monoclinic HgIn4Te3 (P2/c, No. 13) was studied in r2SCAN+rVV10 (remark: without LO-TO splitting), where its highest zone-center phonon equals 120 cm-1.
Within r²SCAN, half-Heusler TiNiSn (F-43m) (remark: without LO-TO splitting) is found to have a highest zone-center phonon of 252 cm-1. In experiments on it, the highest zone-centre phonon is 255 cm⁻¹ (Raman spectroscopy).
Within r²SCAN, BaBi2Nb2O9 (I4/mmm) (remark: has imaginary modes; without LO-TO splitting) is found to have a highest zone-center phonon of 795 cm-1.
Within r²SCAN, tetragonal Sc4GeSe3 (I4/mmm, No. 139) (remark: without LO-TO splitting) is found to have a highest zone-center phonon of 257 cm-1.
Within r2SCAN+U, V2Sb(PO4)3 (C2/c) (remark: has imaginary modes; without LO-TO splitting) is found to have a highest zone-center phonon of 1218 cm-1.
Within r2SCAN+rVV10, rhombohedral CaIn4SnS8 (R3m, No. 160) (remark: without LO-TO splitting) is found to have a highest zone-center phonon of 352 cm-1.
Within r²SCAN, Ag3Mg2F7 (I4/mmm) (remark: without LO-TO splitting) is found to have a highest zone-center phonon of 555 cm-1.
monoclinic bismuth ferrite (BiFeO3) (Pm, No. 6) was studied in r2SCAN+U (remark: without LO-TO splitting), where its highest zone-center phonon equals 626 cm-1. As measured, BiFeO3 (rhombohedral R3c) has a highest zone-centre phonon of 525 cm⁻¹ (bulk sample, E mode, Raman spectroscopy).
Within r²SCAN, rhombohedral Ba3MgRhO6 (R-3c, No. 167) (remark: without LO-TO splitting) is found to have a highest zone-center phonon of 600 cm-1.
Within r²SCAN, Cu2ZrSb2O4Se2 (I4/mmm) (remark: has imaginary modes; without LO-TO splitting) is found to have a highest zone-center phonon of 580 cm-1.
Within r2SCAN+rVV10, hexagonal LiClO4·3H2O (P63mc, No. 186) (remark: without LO-TO splitting) is found to have a highest zone-center phonon of 3723 cm-1.
monoclinic SbAs3Se6 (P21/m, No. 11) was studied in r2SCAN+rVV10 (remark: without LO-TO splitting), where its highest zone-center phonon equals 264 cm-1.
orthorhombic CsCdZnF6 (Imma, No. 74) was studied in r²SCAN (remark: has imaginary modes; without LO-TO splitting), where its highest zone-center phonon equals 529 cm-1.
Y2Bi2O7 (Cm) was studied in r²SCAN (remark: without LO-TO splitting), where its highest zone-center phonon equals 624 cm-1.
Within r²SCAN, orthorhombic RbNa2BO3 (Pmmn, No. 59) (remark: without LO-TO splitting) is found to have a highest zone-center phonon of 1251 cm-1.
Within r²SCAN, monoclinic Bi2W3O10(TeO3)2 (C2/c, No. 15) (remark: without LO-TO splitting) is found to have a highest zone-center phonon of 968 cm-1.
Within r²SCAN, monoclinic AgCu2F6 (P21/c, No. 14) (remark: without LO-TO splitting) is found to have a highest zone-center phonon of 526 cm-1.
Ca2InGaS5 (Cmc21) was studied in r²SCAN (remark: without LO-TO splitting), where its highest zone-center phonon equals 413 cm-1.
BaV2(P2O7)2 (C2/c) was studied in r2SCAN+U (remark: without LO-TO splitting), where its highest zone-center phonon equals 1243 cm-1.
AgCuScF6 (C2/c) was studied in r²SCAN (remark: without LO-TO splitting), where its highest zone-center phonon equals 543 cm-1.
Within r²SCAN, cubic PdIn (Pm-3m, No. 221) (remark: without LO-TO splitting) is found to have a highest zone-center phonon of 139 cm-1.
NiVO4 (C2/m) was studied in r2SCAN+U (remark: without LO-TO splitting), where its highest zone-center phonon equals 974 cm-1.
rhombohedral SrWF6 (R-3, No. 148) was studied in r2SCAN+U (remark: has imaginary modes; without LO-TO splitting), where its highest zone-center phonon equals 624 cm-1.
monoclinic Th(SO4)(TeO3) (P21/c, No. 14) was studied in r2SCAN+rVV10 (remark: without LO-TO splitting), where its highest zone-center phonon equals 1213 cm-1.